Calculated properties

Task: estimate the r²SCAN result for Re3B (Cmcm).
Answer: atomic volume 12.3 Å3/atom
Measurements on Re3B (Cmcm) find a volume of 12.21 Å³/atom (diffraction).

Task: estimate the r²SCAN result for Dy₂ZnTiO₆ (Pm) (remark: 4f moments left out).
Answer: magnetic moment per atom 0.00 μB/atom

Q: What does Boltzmann equation in r2SCAN+U give for Cu₃WO₆ (Pa3̄) (temperature: 300) (remark: without scattering by spins)?
A: The mean phonon thermal conductivity κ_ph at 300 K calculated using r2SCAN with a Hubbard U correction is 1.57 W/(m·K), the κ_lat along the lowest-conductivity axis (T = 300 K, BTE, r²SCAN+U) is 1.57 W/(m·K) and the lattice thermal conductivity anisotropy κ_max/κ_min at 300 K (r2SCAN+U, BTE) is 1.00.

Task: estimate the r2SCAN+rVV10 result for ZnBe4Te5 (I-4).
Answer: magnetic moment per atom 0.00 μB/atom

Task: estimate the r²SCAN result for TaC (R-3m).
Answer: bulk elastic modulus 324 GPa
Measurements on TaC (Fm-3m) find a bulk modulus of 330 GPa.

Q: What does r²SCAN give for Co₂AlSi₂ (P3m1)?
A: The shear modulus G is 120 GPa and the Young modulus is 299 GPa.

Q: What does r²SCAN give for Cu₂AlBTe₄ (I4̄)?
A: The atomic volume is 24.5 Å3/atom.

Q: What does r²SCAN give for Mg₄Al₁₁Ge₄BN₂₀ (P1)?
A: The maximum longitudinal piezoelectric constant e_33 is 1.36 C m⁻², the largest d_33 over all crystal orientations is 5.1 pC/N, the maximum piezoelectric voltage constant g_33 is 55.6 mV m/N, the maximum shear piezoelectric coefficient is 7.2 pC/N, the hydrostatic piezoelectric strain constant is 0.9 pC/N and the maximum thickness-extensional electromechanical coupling k_t² is 5.9 %.

Task: estimate the r²SCAN result for CsHf₃SnBi₄ (P6/mmm).
Answer: shear modulus G 14 GPa and Young modulus 34 GPa

Q: What does r2SCAN+U give for Ni₃SiO₆ (R3)?
A: The maximum atomic magnetic moment μ_max is 1.66 Bohr magnetons, the μ_0M is 0.52 T and the energy of the lowest non-ferromagnetic order relative to the ferromagnetic state is 2 meV per magnetic atom.

Task: estimate the isotropic Eliashberg theory in r2SCAN result for TiVC₂ (P3̄m1) (spin-orbit: if heavy).
Answer: T_c (isotropic Migdal–Eliashberg) 14.2 K

Q: What does r2SCAN+U give for FeGaRh₂O₆ (Pc)?
A: The crystallographic density D_x is 7.15 g/cc and the E_hull (compound itself excluded from the hull) is 53 meV per atom.